Simulation summary

Task: estimate the rev-vdW-DF2 result for 2H-niobium disulfide (uniaxial strain ε = -0.75% along [1-100]).
Answer: density of states within about 0.2 eV of the Fermi energy 0.892 states/eV per atom, strain-induced change in total energy 0.576 meV per atom and stress along the uniaxial loading direction (positive for tension) -1.208 GPa

Task: estimate the r2SCAN+D3(BJ)-ATM+SOC result for Sc5SiTe4 [I4/m].
Answer: density of states within about 0.2 eV of the Fermi energy 0.593 states/eV per atom

Task: estimate the r2SCAN meta-GGA result for Ag2Te3 [#71].
Answer: density of states within about 0.2 eV of the Fermi energy 0.259 states/eV per atom

Q: What does r2SCAN-L give for Hf4CuAl [P4/mmm] (on the lattice of Ti4CuAl)?
A: The density of states within about 0.2 eV of the Fermi energy is 0.704 states/eV per atom.

Task: estimate the PBEsol+SOC result for Ce2PtRh5B2 [#139].
Answer: density of states within about 0.2 eV of the Fermi energy 1.735 states/eV per atom, largest local spin magnetic moment μ_spin 0.396 μ_B and maximum absolute site-resolved orbital moment m_orb 0.489 μ_B

Q: What does DFT (PBEsol) give for NiPt2Cu5 [#47]?
A: The density of states within about 0.2 eV of the Fermi energy is 0.754 states/eV per atom.

Q: What does vdW-DF-C09 give for V4C3O [#166]?
A: The density of states within about 0.2 eV of the Fermi energy is 0.512 states/eV per atom.

Q: What does DFT (PBEsol) give for Y3In4Al2 [#12] (remark: doubtful)?
A: The density of states within about 0.2 eV of the Fermi energy is 0.375 states/eV per atom.

Q: What does LDA (VWN) give for HfNb2Mo [#71]?
A: The density of states within about 0.2 eV of the Fermi energy is 1.123 states/eV per atom and the average electron speed at the Fermi level is 4.096 10⁵ m/s.

Q: What does DFT (PBEsol) give for Zr2WRu3Si3 [#38] (under biaxial strain of -3% in the (001) plane)?
A: The density of states within about 0.2 eV of the Fermi energy is 0.526 states/eV per atom, the strain-induced change in total energy is 34.62 meV per atom and the average in-plane stress (tensile positive) is -12.96 GPa.

Task: estimate the r2SCAN meta-GGA result for Ba4CoAu [#12] (remark: doubtful: the average over energy may be far from the value at the Fermi level itself, and can even change the other way).
Answer: density of states within about 0.2 eV of the Fermi energy 0.666 states/eV per atom

Q: What does LAK give for CaCoGe [#129] (9 GPa)?
A: The density of states within about 0.2 eV of the Fermi energy is 0.482 states/eV per atom.

Task: estimate the r2SCAN meta-GGA result for FeRh2Ge [#225] (in the FeCo2Ge lattice).
Answer: density of states within about 0.2 eV of the Fermi energy 0.874 states/eV per atom, average electron speed at the Fermi level 2.573 10⁵ m/s, near-E_F spin polarization -72.11 % and largest local spin magnetic moment μ_spin 3.048 μ_B

Q: What does mBEEF give for Ba2CdPb7 [#115]?
A: The density of states within about 0.2 eV of the Fermi energy is 0.479 states/eV per atom.

Q: What does DFT (PBEsol) give for HfAu4 [I4/m]?
A: The density of states within about 0.2 eV of the Fermi energy is 0.265 states/eV per atom, the Hill-averaged shear modulus G_H is 47.73 GPa, the aggregate Young's modulus Y (VRH) is 131.3 GPa, the elastic stiffness c11 is 214.7 GPa, the elastic stiffness c12 is 148.7 GPa and the elastic stiffness c13 is 162.9 GPa.

Q: What does HSE06 hybrid DFT give for NbCrN [#129]?
A: The density of states within about 0.2 eV of the Fermi energy is 0.295 states/eV per atom, the Hill-averaged shear modulus G_H is 195.5 GPa, the aggregate Young's modulus Y (VRH) is 486.7 GPa, the elastic stiffness c11 is 637.2 GPa, the elastic stiffness c12 is 261.6 GPa and the elastic stiffness c13 is 144.7 GPa.

Q: What does DFT (PBEsol) give for TaPt4Ni4 [#139]?
A: The density of states within about 0.2 eV of the Fermi energy is 1.137 states/eV per atom, the near-E_F spin polarization is -28.31 % and the largest local spin magnetic moment μ_spin is 0.245 μ_B.

Task: estimate the HSE06 hybrid DFT result for Ga8Pb [#139] (in the Al8Pb lattice).
Answer: density of states within about 0.2 eV of the Fermi energy 0.348 states/eV per atom

Task: estimate the DFT (PBEsol) result for Cd3Sn2Se2Te3 [#12] (in the Pb3Sn2Se2Te3 lattice).
Answer: density of states within about 0.2 eV of the Fermi energy 0.074 states/eV per atom

Q: What does HSE06 hybrid DFT give for V5Ru3 [#123] (+2.25% equibiaxial strain in (001), other strain components zero)?
A: The density of states within about 0.2 eV of the Fermi energy is 0.725 states/eV per atom, the strain-induced change in total energy is 25.84 meV per atom and the average in-plane stress (tensile positive) is 13.42 GPa.

Q: What does optPBE-vdW give for Ta7Mo [P4/mmm] (+2% biaxial strain in the (001) plane)?
A: The density of states within about 0.2 eV of the Fermi energy is 1.308 states/eV per atom and the average in-plane stress (tensile positive) is 4.309 GPa.

Task: estimate the SOGGA result for Ni3S [#12].
Answer: density of states within about 0.2 eV of the Fermi energy 0.933 states/eV per atom

In experiments on Ni0.5Pt0.5 (alloy, Fm-3m), the ordered moment is 0.28 μB (for Ni, magnetic diffuse neutron scattering).
Task: estimate the r2SCAN meta-GGA result for PtNi [#59].
Answer: density of states within about 0.2 eV of the Fermi energy 1.119 states/eV per atom, near-E_F spin polarization -73.22 % and largest local spin magnetic moment μ_spin 0.918 μ_B

Q: What does DFT (PBEsol) give for Y3Co2In4 [#174]?
A: The density of states within about 0.2 eV of the Fermi energy is 0.818 states/eV per atom.

Q: What does r2SCAN meta-GGA give for Zr5Tl [Cmmm] (+1.6% biaxial strain in the (010) plane)?
A: The density of states within about 0.2 eV of the Fermi energy is 1.143 states/eV per atom, the strain-induced change in total energy is 3.211 meV per atom and the average in-plane stress (tensile positive) is 1.244 GPa.

Task: estimate the r2SCAN meta-GGA result for A15 Nb3Pt (under biaxial strain of -1% in the (110) plane).
Answer: density of states within about 0.2 eV of the Fermi energy 1.253 states/eV per atom, strain-induced change in total energy 3.575 meV per atom and average in-plane stress (tensile positive) -3.474 GPa

Q: What does DFT-LDA give for PdAuIn [I4mm] (-2.25% uniaxial strain along [001], other dimensions held)?
A: The density of states within about 0.2 eV of the Fermi energy is 0.351 states/eV per atom and the average electron speed at the Fermi level is 10.59 10⁵ m/s.

Q: What does r2SCAN meta-GGA give for LuNiIn2 [Cmcm] (-1.2% biaxial strain in the (001) plane)?
A: The density of states within about 0.2 eV of the Fermi energy is 0.400 states/eV per atom, the strain-induced change in total energy is 2.266 meV per atom and the average in-plane stress (tensile positive) is -1.410 GPa.

Q: What does DFT (PBEsol) give for La2NiCd4Ge2 [I4/mmm]?
A: The density of states within about 0.2 eV of the Fermi energy is 0.492 states/eV per atom.

As measured, UAs (Fm-3m) has an ordered moment of 2.2 μB (for U).
Task: estimate the r2SCAN+SOC result for B1 uranium arsenide.
Answer: density of states within about 0.2 eV of the Fermi energy 1.701 states/eV per atom, largest local spin magnetic moment μ_spin 2.141 μ_B and maximum absolute site-resolved orbital moment m_orb 1.606 μ_B

Q: What does r2SCAN meta-GGA give for HfTaNbWC4 [Cm]?
A: The density of states within about 0.2 eV of the Fermi energy is 0.297 states/eV per atom.

Q: What does optB88-vdW give for Mg2AlSi2 [#71] (uniaxial strain ε = +1.6% along [010])?
A: The density of states within about 0.2 eV of the Fermi energy is 0.365 states/eV per atom.